Simulation summary

MgZn₇SSe₇ (#8), neutral vacancy on the Zn sublattice (V_Zn) (site 4 of 5), 32-atom simulation cell; DFT-r2SCAN (remark: doubtful: the moment doesn't fit the electron count, so bands are partly filled on this k-mesh); theoretical widest gap near the Fermi level 2.077 eV; theoretical gap between filled and empty levels 0.000 eV
manganese chromium fluoride MnCrF₅ (#15); DD-RSH-CAM; theoretical widest gap near the Fermi level 7.589 eV; theoretical gap between filled and empty levels 7.589 eV; largest spin moment on one atom 4.469 μB
scandium indium aluminum nitride Sc₆InAlN₈ (#8), neutral vacancy on the Sc sublattice (V_Sc) (site 4 of 6), 32-atom simulation cell; DFT-HSE06; theoretical widest gap near the Fermi level 1.738 eV; theoretical gap between filled and empty levels 0.000 eV
LaAlGeO5 (C2/c); r²SCAN+D3(BJ); theoretical widest gap near the Fermi level 4.479 eV; theoretical gap between filled and empty levels 4.479 eV
Pb₆SnSSe₆ (#8), neutral vacancy on the Pb sublattice (V_Pb) (site 4 of 6), 42-atom simulation cell; DFT-r2SCAN; theoretical widest gap near the Fermi level 0.601 eV; theoretical gap between filled and empty levels 0.000 eV
strontium calcium tin telluride Sr₂CaSnTe₄ (#10); DFT (LDA); theoretical widest gap near the Fermi level 1.698 eV; theoretical gap between filled and empty levels 1.698 eV
Cd2Zn3Se2Te3 (Cm), Cl substituting for Se (next to 3 Cd and 1 Zn), 16.7% Cl; DFT-HSE06; theoretical widest gap near the Fermi level 1.601 eV; theoretical gap between filled and empty levels 0.000 eV
Cd₅ZnSe₅Te (#143), As at the Se position (As_Se) (site 2 of 3), 1/15 substitution; DFT-PBEsol; theoretical widest gap near the Fermi level 0.267 eV; theoretical gap between filled and empty levels 0.000 eV
calcium magnesium manganese selenide CaMg₂MnSe₄ (#69); DSH; theoretical widest gap near the Fermi level 2.532 eV; theoretical gap between filled and empty levels 2.532 eV; largest spin moment on one atom 4.692 μB
Bi₄Sb₂SeTe₈ (#156), neutral vacancy on the Te sublattice (V_Te) (site 2 of 8), 45-atom simulation cell; HSE06+D3(BJ); theoretical widest gap near the Fermi level 0.738 eV; theoretical gap between filled and empty levels 0.738 eV
Ba2WO5 (Pnma), Pb substituting for W, 1 in 4; r²SCAN+rVV10; theoretical widest gap near the Fermi level 1.919 eV; theoretical gap between filled and empty levels 1.919 eV; vs expt.: undoped Ba2WO5 (Pnma): band gap 3.9 eV (powder, UV-vis diffuse reflectance)
AlSb (aluminum antimonide) (#216); DFT-HSE06; theoretical widest gap near the Fermi level 1.768 eV; theoretical gap between filled and empty levels 1.768 eV; vs expt.: band gap 1.58 eV (zincblende, 300 K)
Zn₁₅CdS₁₀Te₆ (#156), distant dopant pair; r²SCANh; theoretical widest gap near the Fermi level 1.221 eV; theoretical gap between filled and empty levels 1.221 eV
Ba₂P₇Br (#11); DD-r²SCANH; theoretical widest gap near the Fermi level 2.658 eV; theoretical gap between filled and empty levels 2.658 eV
Ba₃WO₆ (tribarium tungstate) (#12); DFT-HSE06; theoretical widest gap near the Fermi level 4.035 eV; theoretical gap between filled and empty levels 4.035 eV
Ca₅Ge₃O₁₁ (#2), P at the O position (P_O) (site 4 of 11), 1/22 substitution; DFT-PBEsol; theoretical widest gap near the Fermi level 1.901 eV; theoretical gap between filled and empty levels 0.583 eV
lithium copper tantalum selenide LiCu₂TaSe₄ (#111), Cl at the Se position (Cl_Se), 1/16 substitution; DFT-HSE06; theoretical widest gap near the Fermi level 1.320 eV; theoretical gap between filled and empty levels 0.951 eV; net spin moment of the cell 1 μB; largest spin moment on one atom 0.562 μB
chalcopyrite copper aluminum disulfide, Sb at the Cu position (Sb_Cu), 1/10 substitution; DFT-PBEsol; theoretical widest gap near the Fermi level 0.770 eV; theoretical gap between filled and empty levels 0.770 eV; vs expt.: undoped CuAlS2 (I-42d): band gap 3.49 eV (300 K, optical)
Mg₄Zn₈S₁₁N (#8); DFT (LDA); theoretical widest gap near the Fermi level 2.057 eV; theoretical gap between filled and empty levels 0.000 eV
Mg₂C (dimagnesium carbide) (#225), W at the Mg position (W_Mg), 1/32 substitution; DFT-HSE06 (remark: doubtful: the moment doesn't fit the electron count, so bands are partly filled on this k-mesh); theoretical widest gap near the Fermi level 1.041 eV; theoretical gap between filled and empty levels 0.000 eV; net spin moment of the cell 3.25 μB; largest spin moment on one atom 1.492 μB
Cu₂CdSnSe₃Te (#8); PBEsol+U; theoretical widest gap near the Fermi level 0.389 eV; theoretical gap between filled and empty levels 0.050 eV
Cd₄SSe₃ (#31), As at the Se position (As_Se) (site 1 of 2), 1/12 substitution; DFT-PBEsol; theoretical widest gap near the Fermi level 0.511 eV; theoretical gap between filled and empty levels 0.000 eV
BiSbSe₂Te (#160); HSEsol; theoretical widest gap near the Fermi level 0.881 eV; theoretical gap between filled and empty levels 0.881 eV; vs expt.: BiSbSe2Te (phase not stated): band gap 0.3 eV (single crystal, approximate, bulk gap of topological insulator)
sodium silver thallium fluoride Na₂AgTlF₆ (#146), neutral vacancy on the Tl sublattice (V_Tl), 40-atom simulation cell; SOGGA (remark: doubtful); theoretical widest gap near the Fermi level 0.949 eV
Cd3ZnSe2Te2 (R3m), neutral Cd vacancy (next to 3 Se and 1 Te), 32-atom cell; DFT-r2SCAN; theoretical widest gap near the Fermi level 1.176 eV; theoretical gap between filled and empty levels 0.000 eV
LiAcSbH (#156), neutral Li self-interstitial (Liᵢ), 32-atom simulation cell; BEEF-vdW; theoretical widest gap near the Fermi level 1.243 eV; theoretical gap between filled and empty levels 0.000 eV
InGa7P8 (R3m), Al substituting for Ga (site 3 of 7), 1 in 21; DFT-HSE06; theoretical widest gap near the Fermi level 1.993 eV; theoretical gap between filled and empty levels 1.993 eV
GaPSe4 (P-42c); DD-RSH-CAM; theoretical widest gap near the Fermi level 2.707 eV; theoretical gap between filled and empty levels 2.707 eV
SiO₂ (silica) (#148), Ga at the Si position (Ga_Si), dopant: Ga, 8.33%; r²SCAN0; theoretical widest gap near the Fermi level 5.374 eV; theoretical gap between filled and empty levels 2.876 eV; net spin moment of the cell 1 μB; largest spin moment on one atom 0.529 μB; vs expt.: undoped SiO2 (phase not stated): band gap 8.8 eV
tetragonal strontium hafnate, Ta at the Hf position (Ta_Hf), dopant: Ta, 25%; DFT-PBEsol (remark: doubtful); theoretical widest gap near the Fermi level 3.494 eV; vs expt.: undoped SrHfO3 (cubic perovskite, Pm-3m): band gap 6.1 eV
scandium iridium bismuth oxide Sc₂IrBiO₈ (#65), neutral vacancy on the O sublattice (V_O) (next to 1 Bi, 1 Ir and 1 Sc), 24-atom simulation cell; TM (remark: not the ground state); theoretical widest gap near the Fermi level 0.856 eV; theoretical gap between filled and empty levels 0.167 eV
scandium palladium silver oxide Sc₃PdAg₃O₈ (#12), neutral Sc-on-Ag antisite defect (Sc_Ag) (site 2 of 2), 30-atom simulation cell; DFT (LDA); theoretical widest gap near the Fermi level 0.257 eV; theoretical gap between filled and empty levels 0.000 eV